Calculated properties

compound & symmetry & case & theory & remark & result & experimental value \\
\hline
TiZnN$_{2}$ & No. 156 & compare: structure & DFT (LDA) & - & volume in the local-density approximation 10.14 Å³/atom; LDA-calculated formation enthalpy ΔH$_{f}$ at 0 K -1.107 eV atom⁻¹ & - \\
PbRb$_{2}$Br$_{2}$Cl$_{4}$ & No. 139 & - & hybrid DFT (HSE06) & - & calculated minimum direct energy gap 1.67 eV & - \\
Mn3Ru2RhSi3 & Amm2 & - & DFT (r2SCAN) & - & maximum atomic magnetic moment μ$_{max}$ 3.73 μB; magnetisation μ$_{0M}$ 1.19 T; magnitude of the spin polarisation of the Fermi-level density of states 37 %; energy of the lowest non-ferromagnetic order relative to the ferromagnetic state 114 meV per magnetic atom & - \\
CuLu$_{3}$BS$_{6}$Cl & No. 186 & - & r2SCANh & - & E$_{form}$ -1.69 eV atom⁻¹ & - \\
Ir$_{3}$LaSi$_{2}$ & No. 74 & - & DFT (r2SCAN) & - & net magnetic moment μ 0.00 Bohr magnetons per atom & - \\
CaHgC$_{2}$O$_{6}$ & No. 148 & - & DFT (r2SCAN) & - & E$_{form}$ -1.73 eV atom⁻¹ & - \\
rubidium titanium tantalum telluride (Rb$_2$TiTaTe$_6$) & P2/c, #13 & - & DFT-PBEsol & - & E$_{form}$ -0.64 eV atom⁻¹ & - \\
CrRbCl$_{4}$ & No. 123 & - & r2SCAN+U & - & calculated band gap 1.48 eV & - \\
CuCd2InSe4 & Cm & - & r2SCAN+rVV10 & - & E$_{form}$ -0.60 eV atom⁻¹ & - \\
Cu$_{2}$Pd$_{3}$CaAs$_{3}$ & No. 63 & - & r2SCAN+rVV10 & - & E$_{form}$ -0.46 eV atom⁻¹ & - \\
Ti2B2N & R-3m & - & DFT-PBE & - & theoretical density 4.86 g/cm3; energy above the convex hull of competing phases 22 meV/atom; E$_{coh}$ per atom 6.97 eV atom⁻¹; electronic DOS g(E$_{F}$) 0.21 per eV per atom & - \\
monoclinic CrBiO$_{3}$ & - & - & DFT-PBE & - & maximum atomic magnetic moment μ$_{max}$ 2.31 μB; magnetisation μ$_{0M}$ 0.00 T; energy of the lowest non-ferromagnetic order relative to the ferromagnetic state -45 meV per magnetic atom & ordered moment 2.55 μB (monoclinic distorted perovskite, powder, for Cr, neutron diffraction), saturation moment per atom 0.01 μB (in a saturating field, approximate weak net moment of antiferromagnet, below 120 K) \\
chalcopyrite InCuSe$_{2}$ & - & - & DFT-PBE & - & theoretical density 5.49 g/cm3; energy above the convex hull of competing phases -43 meV/atom; E$_{coh}$ per atom 3.21 eV atom⁻¹; electronic DOS g(E$_{F}$) 0.008 per eV per atom & density 5.65 g/cm³ (chalcopyrite), cohesive energy 3.239 eV per atom (mass spectrometry) \\
alpha-HfNI & - & - & r2SCAN+rVV10 & - & atomic volume 23.7 Å³/atom & - \\
CuGaSnS4 & Imma & - & DFT (r2SCAN) & - & calculated band gap 0.88 eV & - \\
RbNaFeO3 & Cmcm & - & r2SCAN+U & - & maximum atomic magnetic moment μ$_{max}$ 3.14 μB; magnetisation μ$_{0M}$ 0.00 T; energy of the lowest non-ferromagnetic order relative to the ferromagnetic state -87 meV per magnetic atom & - \\
ZrCl3 & Pmmn & - & r2SCAN+D4 & - & atomic volume 25.6 Å³/atom & ZrCl3 (C2/m): volume 40.84 Å³/atom (diffraction) \\
Tc$_{3}$Pr$_{2}$O$_{9}$ & No. 165 & - & DFT (r2SCAN) & 4f moments left out & maximum atomic magnetic moment μ$_{max}$ 1.58 μB; magnetisation μ$_{0M}$ 0.00 T; energy of the lowest non-ferromagnetic order relative to the ferromagnetic state -308.5 meV per magnetic atom & - \\
cubic K2PtBr6 & Fm-3m & - & r2SCAN+D3 & - & calculated band gap 1.25 eV & - \\
LuI2 & P-3m1 & - & r2SCAN+rVV10 & - & theoretical density 7.02 g/cm3; energy above the convex hull of competing phases 138 meV/atom; E$_{coh}$ per atom 3.73 eV atom⁻¹; electronic DOS g(E$_{F}$) 0.52 per eV per atom & - \\
UNiSr$_{2}$O$_{6}$ & No. 148 & - & r2SCAN+U & - & maximum atomic magnetic moment μ$_{max}$ 1.69 μB; magnetisation μ$_{0M}$ 0.00 T; energy of the lowest non-ferromagnetic order relative to the ferromagnetic state -1 meV per magnetic atom & - \\
Cr$_{16}$Co$_{4}$O$_{39}$ & No. 25 & - & r2SCAN+U & - & Young's modulus of elasticity 286 GPa & - \\
CrScCdO$_{4}$ & No. 115 & - & DFT (r2SCAN) & - & atomic volume 12.2 Å³/atom & - \\
ordered Ga$_{0.5}$Al$_{0.5}$BO$_{3}$ & No. 155 & - & hybrid DFT (HSE06) & - & calculated minimum direct energy gap 6.77 eV; theoretical density 4.32 g/cm3; energy above the convex hull of competing phases 14 meV/atom & - \\